Calculated properties

With PBEsol, we obtain for Re$_{18}$SeN$_{5}$ (R3) (dopants far apart) a density of states within about 0.4 eV of the Fermi level of 0.434 states/eV per atom. With PET-OMat-S (machine-learned potential), we obtain for $\mathrm{B_{i}}^{0}$ in TaNbN$_{2}$ (P$\bar{3}$m1) (32-atom supercell at +1.2% equibiaxial strain parallel to (0001), pure elements as reservoirs) a defect formation energy of 4.0 eV. Calculations on Bi substituting for Ge (site 2 of 3) in GeSi3 (R3) (1 in 6) with SCAN (remark: doubtful: it includes the strain energy of another functional's geometry) yield a substitution energy of 1.7 eV. With PBE, we obtain for TiWC (P3m1) a density of states within about 0.2 eV of the Fermi level of 0.320 states/eV per atom and a mean Fermi velocity of 2.229 10⁵ m/s. With CHGNet 0.3.0 (machine-learned potential), we obtain for Fe4SiGeO8 (F-43m) a bulk modulus of 129 GPa. With rev-vdW-DF2, we obtain for a sheet of CrFeBr6 (R3) (1 layer) (remark: not the ground state) an energy of formation of -0.8 eV per atom. With WC, we obtain for MoCoSi (F$\bar{4}$3m) (remark: doubtful: the average over energy may be far from the value at the Fermi level itself, and can even change the other way) a density of states within about 0.4 eV of the Fermi level of 1.050 states/eV per atom and a spin polarisation near the Fermi level of 31.13 %. With PBE, we obtain for ZnBi$_{2}$O$_{6}$ (Pmn2$_{1}$) (remark: doubtful: the gap is so narrow that the bands may be crossed or inverted) a calculated band gap of 0.1 eV. Experiment gives ZnBi2O6 (P42/mnm) a band gap of 1.7 eV (powder, optical band gap). Calculations on a (110)-oriented L10 FePt surface (7.6 Å thick) with PBEsol yield a work function of 5.1 eV. With PBE+D3, we obtain for the (010) surface of LiInSe2 (Pna21) (8.6 Å film) (remark: doubtful: it includes the strain energy of another functional's geometry) a surface energy of 0.5 J/m². With PBE, we obtain for Ge$_{2}$Si (I$\bar{4}$m2) an energy of formation of 0.0 eV per atom. With rev-vdW-DF2, we obtain for Ti$_{2}$Pd$_{3}$ (Cmcm) (remark: doubtful: it includes the strain energy of another functional's geometry) an energy of formation of -0.6 eV per atom.